Simulation summary

When the (100) surface of MgO (space group P42/mnm) (5.6 Å film) is calculated with PBE, the conduction band minimum below the vacuum level is 1.9 eV. Experiment gives MgO (Fm-3m) an electron affinity of 1 eV.

When the (0001) surface plane of Y2O3 (yttrium(III) oxide) (space group R-3c) (7.6 Å thick film) is calculated with PBE, the conduction band minimum below the vacuum level is 1.4 eV. In experiments on Y2O3 (Ia-3), the electron affinity is 1.84 eV.

We ran PBEsol+D3 on the (001) surface plane of rutile-type silicon(IV) oxide (12.1 Å thick film) and found that its conduction band minimum below the vacuum level is 4.1 eV. As measured, SiO2 (amorphous) has an electron affinity of 0.9 eV (298 K).

When a two-dimensional structure of MoSeTe (space group P63mc) (1-layer slab) is calculated with LDA+SOC (remark: doubtful), the conduction band minimum below the vacuum level is 3.8 eV.

We ran PBE on the (100) surface plane of HfGeO4 (hafnium germanate) (space group Cmmm) (6.5 Å thick film) and found that its conduction band minimum below the vacuum level is 6.4 eV.

We ran r2SCAN on a two-dimensional structure of WSSe (space group P-3m1) (2-layer slab) and found that its conduction band minimum below the vacuum level is 4.3 eV.

We ran PBEsol on the (11-20) surface of ScGaN2 (space group P3m1) (6.7 Å film) and found that its conduction band minimum below the vacuum level is 2.5 eV.

When the (11-20) surface plane of wurtzite SiGe (H-terminated 7.9 Å slab) is calculated with HSE06@PBE, the conduction band minimum below the vacuum level is 2.8 eV.

We ran HSE06@PBE on a sheet of BiSbI6 (space group P312) (3 layers) and found that its conduction band minimum below the vacuum level is 3.8 eV.

When a two-dimensional structure of CdGeI4 (space group Pm) (2-layer slab) is calculated with vdW-DF-C09, the conduction band minimum below the vacuum level is 4.0 eV.

We ran LDA on the (11-20) surface plane of InGaSbAs (space group P3m1) (4.3 Å thick film) and found that its conduction band minimum below the vacuum level is 3.9 eV.

We ran PBEsol on a thin (110)-oriented layer of HgS (mercury(II) sulfide) (approximately 10 Å thick) and found that its conduction band minimum below the vacuum level is 5.0 eV.

When the (010) surface of Li2TiO3 (space group C2/c) (8.6 Å film) is calculated with PBEsol, the conduction band minimum below the vacuum level is 4.3 eV.

When a two-dimensional structure of In2TeSe (space group R3m) (2-layer slab) is calculated with r2SCAN+D3(BJ) (remark: doubtful), the conduction band minimum below the vacuum level is 4.1 eV.

When the (10-10) surface plane of wurtzite zinc telluride (space group P63mc) (11.3 Å thick film) is calculated with PBE, the conduction band minimum below the vacuum level is 3.6 eV. When ZnTe (F-43m) is measured, the electron affinity is 3.5 eV (approximate value).

We ran r2SCAN on the (11-20) surface plane of CuCrS2 (copper chromium disulfide) (space group R3m) (6.9 Å thick film) and found that its conduction band minimum below the vacuum level is 5.0 eV.

We ran PBE on the (110) surface plane of InP (indium monophosphide) (4.2 Å thick film) and found that its conduction band minimum below the vacuum level is 3.6 eV. In the lab, the (110) surface of InP (F-43m) shows an electron affinity of 4.4 eV ((110) face, derived from the photoelectric threshold).

We ran LDA on a sheet of SnBiSbTe4 (space group R3m) (1 layer) (remark: doubtful) and found that its conduction band minimum below the vacuum level is 4.5 eV.

We ran rev-vdW-DF2 on a two-dimensional structure of SnGeSe2 (space group Pmc21) (2-layer slab) (remark: doubtful) and found that its conduction band minimum below the vacuum level is 3.5 eV.

When a thin (10-10)-oriented layer of GaAs (gallium monoarsenide) (approximately 10 Å thick) is calculated with PBE, the conduction band minimum below the vacuum level is 3.8 eV.

When the (010) surface plane of CdHgZnTe3 (space group Imm2) (4.5 Å thick film) is calculated with HSE06@PBE, the conduction band minimum below the vacuum level is 3.3 eV.

We ran PBEsol on the (10-10) surface plane of 2H-zinc monoselenide (13.8 Å thick film) and found that its conduction band minimum below the vacuum level is 4.0 eV. In experiments on ZnSe (F-43m), the electron affinity is 3.9 eV.

We ran HSE06 on the (11-20) surface plane of Cd4SSeTe2 (space group R3m) (11.0 Å thick film) and found that its conduction band minimum below the vacuum level is 3.9 eV.

When a two-dimensional structure of 3R-molybdenum(IV) sulfide (space group R3m) (1-layer slab) is calculated with HSE06@PBE, the conduction band minimum below the vacuum level is 3.9 eV. As measured, MoS2 (P63/mmc) has an electron affinity of 4 eV.